Calculated properties

## VN in I41md
PET-OMAD-S (machine-learned potential) results
remark: without LO-TO splitting
maximum zone-center phonon frequency (no LO-TO splitting): 646 1/cm

## GaInPSb in Pmm2, uniaxial [100] strain of +3%
GGA-PBEsol results
remark: without LO-TO splitting
maximum zone-center phonon frequency (no LO-TO splitting): 303 1/cm

## Zn₃Zr₂Nb in P4/mmm
HISS results
remark: without LO-TO splitting
maximum zone-center phonon frequency (no LO-TO splitting): 213 1/cm

## manganese aluminum (MnAl) in Pm3̄m, +2% biaxial strain parallel to (111), zero out-of-plane strain
GGA-PBEsol results
remark: without LO-TO splitting
maximum zone-center phonon frequency (no LO-TO splitting): 342 1/cm

## tungsten hemiboride (W₂B) in I4/mcm, uniaxial [100] strain of +3%
PET-OMAD-S (machine-learned potential) results
remark: without LO-TO splitting
maximum zone-center phonon frequency (no LO-TO splitting): 550 1/cm

## Sn₂CaTe₃ in P3̄m1
GGA-PBEsol results
remark: without LO-TO splitting
maximum zone-center phonon frequency (no LO-TO splitting): 185 1/cm

## Sr₂CaAs₂ in P3̄m1
LDA results
remark: without LO-TO splitting
maximum zone-center phonon frequency (no LO-TO splitting): 176 1/cm

## AgInTe2 in I-42d, at 2 GPa
HSE06 results
remark: without LO-TO splitting
maximum zone-center phonon frequency (no LO-TO splitting): 177 1/cm
experiment: AgInTe2 (I-42d) at ambient pressure: highest zone-centre phonon 168 cm⁻¹ (far-infrared reflectivity)